Mg₉Si₅ (P6₃/m), magnesium-site zinc (4-fold site), site fraction 1/18 | hybrid DFT (HSE06) | density of states within about 0.4 eV of the Fermi energy 0.046 states/eV per atom
YCoIr₄ (Cmmm) | DFT (LDA) | density of states within about 0.4 eV of the Fermi energy 1.302 states/eV per atom
IrPt₄Pd₃ (I4/mmm), (100) surface, slab thickness = 5.8 Å | PET-OMat-S (machine-learned potential) | specific surface energy 1.90 J/m²
PtAu₂ (I4/mmm), neutral vacant platinum site, supercell size: 27 atoms | DFT (PBEsol) | density of states within about 0.4 eV of the Fermi energy 0.513 states/eV per atom
YSc5AlN7 (Cm), neutral Sc vacancy (site 2 of 5), 28-atom cell, from the pure elements | SevenNet-0 (machine-learned potential) | defect formation enthalpy ΔHf 8.29 eV
Ca₂PdZn₄Si₃ (P4̄m2), zinc-site indium (site 1 of 3), site fraction 1/12 | SevenNet-l3i5 (machine-learned potential) | energy of substitution 0.64 eV
AgGaS2 (Pna21), Sb substituting for S (site 2 of 2), 1 in 16 | DFT (PBEsol) | total spin magnetic moment of the cell 1 μB | largest single-site spin moment (m_max) 0.218 μB
Lu2Cr2CSi2 (Fmmm) | PBEsol+DMFT | theoretical bandgap energy 0.00 eV
TiS (P6₃/mmc), sulfur-site bromine, site fraction 1/18 | vdW-DF3-opt2 (remark: doubtful: it includes the strain energy of another functional's geometry) | energy of substitution 2.19 eV
stannite Cu₂CdGeSe₄, cadmium-site sodium, site fraction 1/4 | LAK | theoretical largest Eg near the Fermi energy 0.593 eV | theoretical E_gap (HOMO-LUMO) 0.000 eV; vs observed: undoped Cu2CdGeSe4 (I-42m): band gap 1.14 eV (powder, external quantum efficiency edge)
Y3ScAg2 (P4/mmm), (110) surface, 7.5 Å film | DFT (r2SCAN) | specific surface energy 1.05 J/m²
HfTi₅N₄ (P1̄), nitrogen-site oxygen (next to 1 Hf and 5 Ti), site fraction 1/12 | DFT (r2SCAN) | a-axis length 3.054 Å | length of lattice vector b 6.121 Å | cell parameter along the c axis 6.683 Å | average distance from the impurity site to the 6 nearest atoms 2.136 Å | volume change per atom -0.146 %
W₄Mo₄Cr (Fmmm) | hybrid DFT (HSE06) | theoretical bandgap energy 0.00 eV
Ti₄Au₄Al₃In (Imm2) | SG4 | ΔHf -0.47 eV atom⁻¹
Cr2AlC MAX phase (P63/mmc), Ir substituting for Al, 1 in 8 | DFT (PBEsol) (remark: doubtful: the cells may be in different spin or electronic states, so their differences needn't come from the stated change) | energy of substitution 0.24 eV
CoNiTe4 (C2/m) | DFT (PBEsol) | a-axis length 12.31 Å | length of lattice vector b 3.800 Å | cell parameter along the c axis 6.587 Å | theoretical density 8.003 g cm⁻³ | average nearest-neighbour interatomic distance 2.524 Å | conventional-cell β 122.3 degrees